First-principles data

1. (001) Pt11Ge6 surface (P-4m2): r2SCAN meta-GGA surface energy σ 0.92 J/m^2
2. Mo2SiS6 (Aem2): r²SCAN+rVV10 shear elastic modulus 18 GPa, Young's modulus 45 GPa
3. YCu4P2 (R-3m): r2SCAN meta-GGA volume per atom 14.3 Å³/atom
4. copper(I) vanadate (Cu3VO4) (R3c): r²SCAN+U bulk modulus 37 GPa
5. pyrochlore cadmium pyrotantalate: r2SCAN meta-GGA enthalpy of formation -2.51 eV/atom
6. Nb3Pt2B7 (P-3m1): r2SCAN meta-GGA volume per atom 10.1 Å³/atom
7. AlPO4 (Cmcm): r2SCAN meta-GGA bulk modulus 135 GPa [experimental value: bulk modulus 118 GPa]
8. Mn3Al3O8 (C2/m): HSE06 hybrid DFT enthalpy of formation -2.61 eV/atom
9. ordered Zr0.5Ti0.5Se2 (P2/m): r²SCAN+rVV10 mass per unit volume 5.27 g/cm^3, decomposition energy (negative if stable) 19 meV atom⁻¹, cohesive energy of the solid 5.02 eV/atom
10. CaSnN2 (R-3m), (10-14) surface: r2SCAN meta-GGA ionization potential (IP) 4.02 eV
11. SbAsSeS2 (P2_1): r²SCAN+D4 magnetic moment per atom 0.00 Bohr magnetons per atom
12. K3Bi2SbSe6 (C2/m): r2SCAN meta-GGA r2SCAN-calculated ε_inf 8.53
13. Cr4ZrN5 (I4/m): r2SCAN meta-GGA theoretical band gap 0.00 eV
14. TiAs2O5 (P21/c): r2SCAN meta-GGA theoretical dE_g/d ln V 0.83 eV, theoretical dE_g^dir/d ln V 0.70 eV
15. W3Te2Se4 (Cm): G₀W₀@r²SCAN (with r²SCAN's spin-orbit coupling added) theoretical G0W0+SOC direct band gap 1.47 eV, theoretical minimum direct gap minus fundamental gap from G0W0 with spin-orbit coupling 0.36 eV
16. LaAcO2S (P3m1): HSE06 hybrid DFT theoretical lowest direct bandgap 4.41 eV, theoretical band gap in the presence of spin-orbit coupling 4.20 eV
17. L12 PdCu3 (Pm-3m): r2SCAN meta-GGA bulk modulus 169 GPa
18. barium nickelate (BaNiO3) (R-3m), neutral O monovacancy (V_O): r²SCAN+U net moment change per monovacancy (ΔM_vac) 2 Bohr magnetons
19. (111) Pt9As8 surface (Fm-3m): r²SCAN+rVV10 E_vac − E_F 4.81 eV
20. Mg4In2N (Cmmm), interstitial H: r2SCAN meta-GGA binding energy E_b of one inserted H atom -0.59 eV, ΔV on adding one H atom 2.6 Å³
21. Mo19N27 (P31m): r2SCAN meta-GGA mass per unit volume 7.95 g/cm^3, cohesive energy of the solid 5.63 eV/atom, electronic density of states at the Fermi level N(E_F) 0.16 per eV per atom
22. ordered In0.2Al0.8Sb0.8As0.2 (R3m): r²SCAN+rVV10 shear elastic modulus 31 GPa, Young's modulus 80 GPa
23. CoIr4 (I4/m): r2SCAN meta-GGA mass per unit volume 20.15 g/cm^3, decomposition energy (negative if stable) 6 meV atom⁻¹, cohesive energy of the solid 6.64 eV/atom, electronic density of states at the Fermi level N(E_F) 0.77 per eV per atom
24. (10-10) Zn3WO6 surface (R3): HSE06, as a correction to r²SCAN+rVV10 (remark: a learned potential puts a cut that couldn't be used 0.46 J/m² lower) ionisation potential at the HSE06 level 6.92 eV, EA (HSE06, most stable surface) 2.82 eV
25. BiO2 (C2/c), (111) surface: r2SCAN meta-GGA surface energy σ 0.90 J/m^2
26. TlBi7V8O32 (P2): HSE06 hybrid DFT theoretical band gap 2.40 eV
27. CsSiB2 (I4/mmm): r²SCAN+rVV10 volume per atom 21.0 Å³/atom
28. MnFe2Al2 (Cmmm): r2SCAN meta-GGA mass per unit volume 5.60 g/cm^3, decomposition energy (negative if stable) 59 meV atom⁻¹, cohesive energy of the solid 4.16 eV/atom, electronic density of states at the Fermi level N(E_F) 0.45 per eV per atom
29. ordered Mg7Cd3Zn7Te0.5Se17.5 (Cm): HSEsol theoretical band gap 1.73 eV
30. SrCuP (P63/mmc): HSE06 hybrid DFT theoretical lowest direct bandgap 1.07 eV, theoretical band gap in the presence of spin-orbit coupling 0.33 eV
31. (011) Rb3AsSe4 surface (Pnma): r2SCAN meta-GGA surface energy σ 0.20 J/m^2
32. NiTi11O24 (Cmmm): r²SCAN+U enthalpy of formation -3.05 eV/atom